Computed values

PBEsol+SOC gives HoBi2O4I (space group P4/mmm, No. 123) a maximum spin magnetic moment on a single atom of 3.710 μ_B and a largest single-atom μ_orb (magnitude) of 3.161 μ_B.
M06 gives LiLa2RuO6 (space group C2/m, No. 12) a maximum spin magnetic moment on a single atom of 2.068 μ_B. When LiLa2RuO6 (P21/c) is measured, the ordered moment is 2.2 μB (powder, for Ru, neutron diffraction).
PBEsol predicts that Rb2NaFeBr6 (space group Immm, No. 71) (all spins aligned parallel) has a maximum spin magnetic moment on a single atom of 3.770 μ_B.
PBEsol gives BaRhBiO6 (space group P312, No. 149) a maximum spin magnetic moment on a single atom of 0.823 μ_B.
sX-LDA gives PrAlH6 (space group R-3m, No. 166) a maximum spin magnetic moment on a single atom of 1.909 μ_B.
HSEsol gives Sr2Cu2Cr2TeS5 (space group Pm, No. 6) (with the lattice vectors of Ba2Cu2Cr2TeS5) a maximum spin magnetic moment on a single atom of 3.127 μ_B.
PBEsol+U predicts that Sr2CuCrO3S (space group Pmmn, No. 59) (all spins aligned parallel) has a maximum spin magnetic moment on a single atom of 2.345 μ_B.
HSE06 gives Ca2RuCu3O6 (space group C2/m, No. 12) a maximum spin magnetic moment on a single atom of 2.191 μ_B.